Simulation summary

Crystal; Space group; Case; Method; Remark; Result; experiment
GeC; P3m1; neutral Ge vacancy (site 4 of 5), 30-atom cell; r2SCAN; doubtful: the moment doesn't fit the electron count, so bands are partly filled on this k-mesh; "theoretical maximum bandgap in the neighbourhood of the Fermi energy 0.648 eV; theoretical HOMO-LUMO energy gap ΔE_HL 0.000 eV"; -
HfTiO4; C2/m; -; PBE; -; "theoretical maximum bandgap in the neighbourhood of the Fermi energy 2.700 eV; theoretical HOMO-LUMO energy gap ΔE_HL 2.700 eV"; HfTiO4 (orthorhombic, Pbcn): optical gap = 3.42 eV (film, annealed, indirect allowed transition, XPS Hf:Ti 0.38:0.62, optical absorption)
La1 O1 S1; Cmce; -; AM05; -; "theoretical maximum bandgap in the neighbourhood of the Fermi energy 1.355 eV; theoretical HOMO-LUMO energy gap ΔE_HL 1.355 eV"; band gap = 2.56 eV (powder, diffuse reflectance)
ordered GeS₀.₅Se₀.₅; -; neutral Se vacancy defect (VSe) in a sheet, simulation box of 32 atoms; PBEsol; -; "theoretical maximum bandgap in the neighbourhood of the Fermi energy 0.832 eV; theoretical HOMO-LUMO energy gap ΔE_HL 0.832 eV"; -
S4 Sn1 Zr1; P3m1; I atom occupying a S lattice site (IS) (site 3 of 8), 1/24 substitution; LDA; doubtful; theoretical maximum bandgap in the neighbourhood of the Fermi energy 0.418 eV; -
cristobalite-type BPO₄; -; neutral P on the B site (PB), simulation box of 30 atoms; HSE06@PBE; -; "theoretical maximum bandgap in the neighbourhood of the Fermi energy 5.263 eV; theoretical HOMO-LUMO energy gap ΔE_HL 5.263 eV"; -
InGa5N6; P3m1; -; r²SCANh; -; "theoretical maximum bandgap in the neighbourhood of the Fermi energy 1.846 eV; theoretical HOMO-LUMO energy gap ΔE_HL 1.846 eV"; -
ordered HgAl₁.₅In₀.₅Se₄; C2; -; HSE06@PBE; -; "theoretical maximum bandgap in the neighbourhood of the Fermi energy 2.127 eV; theoretical HOMO-LUMO energy gap ΔE_HL 2.127 eV"; -
ordered In₀.₂₅Ga₀.₂₅Al₀.₅N; Cm; -; HSE06@PBE; -; "theoretical maximum bandgap in the neighbourhood of the Fermi energy 2.933 eV; theoretical HOMO-LUMO energy gap ΔE_HL 2.933 eV"; -
Mg1 O6 V2; C2/m; -; HSE06; -; "theoretical maximum bandgap in the neighbourhood of the Fermi energy 3.932 eV; theoretical HOMO-LUMO energy gap ΔE_HL 3.932 eV"; -
O4 Sn1 Zr1; Cmmm; -; WC; -; "theoretical maximum bandgap in the neighbourhood of the Fermi energy 2.271 eV; theoretical HOMO-LUMO energy gap ΔE_HL 2.271 eV"; -
Ge11Si3; P1; neutral Ge interstitial, 42-atom cell; PBE; -; "theoretical maximum bandgap in the neighbourhood of the Fermi energy 0.341 eV; theoretical HOMO-LUMO energy gap ΔE_HL 0.000 eV"; -
ordered Hf₀.₇₅Zr₀.₂₅O₂; Amm2; neutral O vacancy defect (VO) (site 5 of 6), simulation box of 24 atoms; HSE06@PBE; -; "theoretical maximum bandgap in the neighbourhood of the Fermi energy 3.635 eV; theoretical HOMO-LUMO energy gap ΔE_HL 2.263 eV"; -
Al1 Ga1 O3; R32; neutral Ga vacancy defect (VGa), simulation box of 40 atoms; r²SCAN+D4; -; "theoretical maximum bandgap in the neighbourhood of the Fermi energy 3.945 eV; theoretical HOMO-LUMO energy gap ΔE_HL 0.310 eV"; Al1 Ga1 O3 (alloy, R-3c): band gap = 6.45 eV (film, XPS energy-loss onset)
Cs2PdCl4; P4/mmm; -; HSE06@PBE; -; "theoretical maximum bandgap in the neighbourhood of the Fermi energy 3.392 eV; theoretical HOMO-LUMO energy gap ΔE_HL 3.392 eV"; -
O8 Sn3 Ti1; C222; -; r²SCANh; -; "theoretical maximum bandgap in the neighbourhood of the Fermi energy 3.867 eV; theoretical HOMO-LUMO energy gap ΔE_HL 3.867 eV"; -
ordered Sc₀.₆In₀.₄N; Immm; neutral In on the Sc site (InSc) (site 2 of 2), simulation box of 30 atoms; PBEsol; -; "theoretical maximum bandgap in the neighbourhood of the Fermi energy 1.313 eV; theoretical HOMO-LUMO energy gap ΔE_HL 1.313 eV"; -
ordered Mg₀.₅Zn₀.₅O; R-3m; Ag atom occupying a Mg lattice site (AgMg), 1/7 substitution; r²SCAN0; -; "theoretical maximum bandgap in the neighbourhood of the Fermi energy 2.241 eV; theoretical HOMO-LUMO energy gap ΔE_HL 1.802 eV; net μ_spin per cell 1 μB; maximum local spin moment 0.457 μB"; Mg0.5Zn0.5O (alloy): band gap = 4.5 eV (film)
ordered Ge₂.₅Si₀.₅N₄; R-3m; neutral N vacancy defect (VN) (next to 4 Ge), simulation box of 28 atoms; LDA; -; "theoretical maximum bandgap in the neighbourhood of the Fermi energy 0.725 eV; theoretical HOMO-LUMO energy gap ΔE_HL 0.000 eV"; -
ordered ZnSe₀.₅Te₀.₅; R3m; neutral Se self-interstitial (Seᵢ), +0.5% equibiaxial strain in (0001) ∥ cubic {111}, supercell size: 28 atoms; HSEsol; -; "theoretical maximum bandgap in the neighbourhood of the Fermi energy 1.939 eV; theoretical HOMO-LUMO energy gap ΔE_HL 1.939 eV"; undoped ZnSe0.5Te0.5 (alloy, F-43m): band gap = 2.3 eV
ScInSi2O7; C2; -; B3LYP; -; "theoretical maximum bandgap in the neighbourhood of the Fermi energy 5.759 eV; theoretical HOMO-LUMO energy gap ΔE_HL 5.759 eV"; -
cubic Ca₂Ge; -; neutral Ge vacancy defect (VGe), simulation box of 48 atoms; HSE06; doubtful; theoretical maximum bandgap in the neighbourhood of the Fermi energy 0.480 eV; -
Ge1 O6 Si2; C2; neutral Ge vacancy defect (VGe), simulation box of 36 atoms; HSE06@PBE; -; "theoretical maximum bandgap in the neighbourhood of the Fermi energy 3.510 eV; theoretical HOMO-LUMO energy gap ΔE_HL 1.030 eV; net μ_spin per cell 4 μB; maximum local spin moment 0.536 μB"; -
ordered Al₀.₅In₀.₅GaO₃; R3; -; HSE06; -; "theoretical maximum bandgap in the neighbourhood of the Fermi energy 4.464 eV; theoretical HOMO-LUMO energy gap ΔE_HL 4.464 eV"; -